{"formula": "Na2HgO2", "sg": "I4/mmm", "xc": "DFT (PBEsol)", "remark": "doubtful", "hole effective mass (harmonic mean over directions) [m0]": 2.600}
{"formula": "Al2PSb", "sg": "P-4m2", "case": "at 2 GPa", "xc": "DFT (PBEsol)", "hole effective mass (harmonic mean over directions) [m0]": 0.243}
{"formula": "In2AlN3", "sg": "P-3m1", "xc": "GLLB-SC", "remark": "doubtful", "hole effective mass (harmonic mean over directions) [m0]": 0.698}
{"formula": "NaNGeO", "sg": "R3m", "xc": "vdW-DF2", "hole effective mass (harmonic mean over directions) [m0]": 1.577}
{"formula": "Ga2YN3", "sg": "I-4m2", "xc": "DFT (PBEsol)", "hole effective mass (harmonic mean over directions) [m0]": 0.895}
{"formula": "w-BN", "case": "+1.6% biaxial strain parallel to (11-20), zero out-of-plane strain", "xc": "GFN1-xTB (tight binding)", "hole effective mass (harmonic mean over directions) [m0]": 0.987, "energy relative to the unstrained structure [meV atom⁻¹]": 9.526, "average in-plane stress (σxx + σyy)/2 (tensile > 0) [GPa]": 15.63}
{"formula": "cubic double perovskite Pb2MgWO6", "case": "using the Ba2MgWO6 cell parameters", "xc": "TASK", "remark": "doubtful", "hole effective mass (harmonic mean over directions) [m0]": 1.913}
{"formula": "Rb3KI4", "sg": "Pm-3m", "xc": "DFT (PBEsol)", "hole effective mass (harmonic mean over directions) [m0]": 1.034, "G_VRH [GPa]": 5.44, "aggregate Young's modulus Y (VRH) [GPa]": 14.06, "ω_max(Γ) of the simulation cell [1/cm]": 82.82, "mixing enthalpy with respect to Fm-3m KI and Fm-3m RbI [meV atom⁻¹]": 4.007, "Poisson's ratio (Voigt–Reuss–Hill average)": 0.293}
{"formula": "α-B", "xc": "optB86b-vdW", "hole effective mass (harmonic mean over directions) [m0]": 0.290, "experiment": "B (β-rhombohedral, R-3m): hole mass 1.8 m_e"}
{"formula": "ScAlN2", "sg": "R3m", "case": "-1.6% uniaxial strain along [1-100]", "xc": "BLYP", "remark": "doubtful", "hole effective mass (harmonic mean over directions) [m0]": 2.225}
{"formula": "Cu3LaAl2O6", "sg": "C2/m", "xc": "revPBE", "hole effective mass (harmonic mean over directions) [m0]": 2.191}
{"formula": "LiF", "sg": "Fm-3m", "case": "+1% isotropic strain within the (111) plane", "xc": "PBEsol+D3(BJ)", "remark": "doubtful", "hole effective mass (harmonic mean over directions) [m0]": 2.272}
{"formula": "GaAl2PAs2", "sg": "I-4m2", "xc": "PW91", "hole effective mass (harmonic mean over directions) [m0]": 0.222}
{"formula": "wurtzite ZnO", "sg": "P63mc", "xc": "DFT (PBEsol)", "hole effective mass (harmonic mean over directions) [m0]": 0.409, "G_VRH [GPa]": 39.45, "aggregate Young's modulus Y (VRH) [GPa]": 108.6, "elastic stiffness constant C11 [GPa]": 203.1, "elastic stiffness constant C12 [GPa]": 126.7, "experiment": "hole mass 0.59 m_e (wurtzite), shear modulus 44.2 GPa (zincite, polycrystal, 298 K, 99% dense, ultrasonic interferometry), Young's modulus 119 GPa (ceramic, 298 K, 0.5% porosity), C11 210 GPa (single crystal), C12 121 GPa (wurtzite)"}
{"formula": "rock-salt NaBr", "sg": "Fm-3m", "xc": "DFT (PBE)", "hole effective mass (harmonic mean over directions) [m0]": 1.054, "G_VRH [GPa]": 11.24, "aggregate Young's modulus Y (VRH) [GPa]": 28.27, "elastic stiffness constant C11 [GPa]": 38.52, "elastic stiffness constant C12 [GPa]": 9.89, "elastic stiffness constant C44 [GPa]": 9.56, "experiment": "shear modulus 11.4 GPa, Young's modulus 29 GPa, C11 40.37 GPa (NaCl type, single crystal, 298 K, adiabatic), C12 10.01 GPa (cubic, single crystal, 300 K), C44 9.7 GPa (rock-salt, single crystal, 293 K)"}
{"formula": "Rb2PtC2", "sg": "P-3m1", "xc": "DFT (PBEsol)", "remark": "doubtful", "hole effective mass (harmonic mean over directions) [m0]": 0.395}
{"formula": "Bi2O2Se", "sg": "I4/mmm", "xc": "r2SCAN meta-GGA", "hole effective mass (harmonic mean over directions) [m0]": 0.527, "experiment": "hole mass 2.41 m_e (single crystal, longitudinal, ARPES)"}
{"formula": "cubic BAs", "case": "+2.4% biaxial strain parallel to (001), zero out-of-plane strain", "xc": "DFT-LDA", "hole effective mass (harmonic mean over directions) [m0]": 0.221}
{"formula": "rock-salt BaS", "sg": "Fm-3m", "xc": "DFT (PBEsol)", "hole effective mass (harmonic mean over directions) [m0]": 0.529, "G_VRH [GPa]": 26.51, "aggregate Young's modulus Y (VRH) [GPa]": 66.83, "elastic stiffness constant C11 [GPa]": 105.9, "elastic stiffness constant C12 [GPa]": 16.88}
{"formula": "wurtzite AlP", "sg": "P63mc", "xc": "DFT (PBEsol)", "hole effective mass (harmonic mean over directions) [m0]": 0.448, "G_VRH [GPa]": 44.07, "aggregate Young's modulus Y (VRH) [GPa]": 113.1, "elastic stiffness constant C11 [GPa]": 152.1, "elastic stiffness constant C12 [GPa]": 61.29}
{"formula": "zinc-blende ZnSe", "case": "+1.5% isotropic strain within the (001) plane", "xc": "DFT (PBE)", "hole effective mass (harmonic mean over directions) [m0]": 0.227, "energy relative to the unstrained structure [meV atom⁻¹]": 2.387, "average in-plane stress (σxx + σyy)/2 (tensile > 0) [GPa]": 1.057, "experiment": "unstrained ZnSe (zincblende, F-43m): hole mass 0.6 m_e (300 K)"}
{"formula": "In2AlP2Sb", "sg": "I-4m2", "xc": "DFT (PBEsol)", "hole effective mass (harmonic mean over directions) [m0]": 0.116, "G_VRH [GPa]": 28.60, "aggregate Young's modulus Y (VRH) [GPa]": 74.43, "elastic stiffness constant C11 [GPa]": 111.8, "elastic stiffness constant C12 [GPa]": 30.48}
{"formula": "3C-SiC", "sg": "F-43m", "case": "+1% biaxial strain in the (001) plane", "xc": "PBE+D3(BJ)", "hole effective mass (harmonic mean over directions) [m0]": 0.498, "energy relative to the unstrained structure [meV atom⁻¹]": 2.797, "average in-plane stress (σxx + σyy)/2 (tensile > 0) [GPa]": 4.307, "experiment": "unstrained SiC (3C, F-43m): hole mass 0.45 m_e"}
{"formula": "cubic CsGeBr3", "sg": "Pm-3m", "case": "using the CsCdBr3 cell parameters", "xc": "DFT (PBEsol)", "hole effective mass (harmonic mean over directions) [m0]": 0.038}